{"compound": "Zr3Ti2Pt3", "space_group": "P63/mcm", "method": "r2SCAN", "mean atomic volume [Å^3/atom]": 18}
{"compound": "LiLuTeSe", "space_group": "P-3m1", "method": "r2SCAN+rVV10", "mean atomic volume [Å^3/atom]": 24}
{"compound": "nickel iridium fluoride (NiIrF7)", "space_group": "Imma, #74", "method": "r2SCAN+U", "mean atomic volume [Å^3/atom]": 14}
{"compound": "cesium cobalt hydride (Cs2CoH5)", "space_group": "Fmm2, #42", "method": "r2SCAN", "mean atomic volume [Å^3/atom]": 22}
{"compound": "cobalt platinum sulfide (Co2PtS3)", "space_group": "P-4m2, #115", "method": "r2SCAN+rVV10", "mean atomic volume [Å^3/atom]": 18}
{"compound": "Y-Fe-Pd compound YFe4Pd2", "space_group": "P42/mnm, #136", "method": "r2SCAN", "mean atomic volume [Å^3/atom]": 16}
{"compound": "MnNb4N5", "space_group": "Cm", "method": "r2SCAN", "mean atomic volume [Å^3/atom]": 11}
{"compound": "Gd-Mg compound GdMg5", "space_group": "F-43m, #216", "method": "r2SCAN", "mean atomic volume [Å^3/atom]": 25}
{"compound": "L21 TbAu2In", "method": "r2SCAN", "mean atomic volume [Å^3/atom]": 21, "lab value": "volume = 20.65 Å³/atom (diffraction)"}
{"compound": "BeHF", "space_group": "I-4m2, #119", "method": "r2SCAN", "mean atomic volume [Å^3/atom]": 11}
{"compound": "cesium holmium fluoride (Cs3Ho2F9)", "space_group": "P63/mmc, #194", "method": "HSE06", "mean atomic volume [Å^3/atom]": 24}
{"compound": "iron niobium oxide (Fe9NbO16)", "space_group": "P3m1, #156", "method": "r2SCANh", "mean atomic volume [Å^3/atom]": 11}